Calculated properties

1. cubic MgCu4Sn (F-43m), (001) in-plane biaxial strain of +2%: SCAN+rVV10 N(E) within ~0.2 eV of EF 0.142 states/eV per atom, E_strain 5.572 meV/atom, mean in-plane normal stress in the tension-positive convention 3.828 GPa
2. SrPdCl6 (R-3m): SCAN calculated band gap Eg 1.1 eV
3. hexagonal TiVB4 (P6/mmm): RPA@r2SCAN formation energy from the elements -0.9 eV per atom
4. ScRhCuSi2 (I-4m2): BEEF-vdW formation energy from the elements -0.7 eV per atom
5. tetragonal SnGe4C (I-4m2): PBEsol (remark: doubtful: the average over energy may be far from the value at the Fermi level itself, and can even change the other way) N(E) within ~0.2 eV of EF 0.247 states/eV per atom
6. cubic Mg3HgSe4 (P-43m): LDA formation energy from the elements -1.0 eV per atom
7. tetragonal ScInN2 (P4/nmm), (001) in-plane biaxial strain of +0.75%: PBEsol on HSE06 bands + SOC (remark: doubtful) isotropically averaged electron mobility μe at room temperature 200.1 cm²/Vs, electron mobility μn (avg. in strained plane, T = 300 K) 300.2 cm²/Vs, directionally averaged hole mobility at room temperature 87.49 cm²/Vs, mean mobility of holes parallel to the strained plane at room temperature 112.6 cm²/Vs
8. rhombohedral PdPbF6 (R-3m): PBEsol (remark: without LO-TO splitting) highest-frequency Γ mode without LO–TO splitting 567 cm⁻¹
9. rhombohedral PtTe (R-3m), (0001) in-plane biaxial strain of +0.8%: HSE06+D3(BJ) (remark: without LO-TO splitting) highest-frequency Γ mode without LO–TO splitting 195 cm⁻¹; vs experiment: PtTe (R-3m): highest zone-centre phonon = 185.1 cm⁻¹ (film, Raman)
10. monoclinic B2BrI5 (Pm), pressure: 6 GPa: rVV10 (remark: without LO-TO splitting) highest-frequency Γ mode without LO–TO splitting 727 cm⁻¹
11. Mn5Fe (Cmmm): PBEsol (remark: doubtful) total magnetic moment per atom 0.0 μ_B/atom
12. pyrite-type PbO2 (Pa-3): PBEsol cell volume per atom 13 Å3/atom; vs experiment: PbO2 (P42/mnm): volume = 13.87 Å³/atom (diffraction)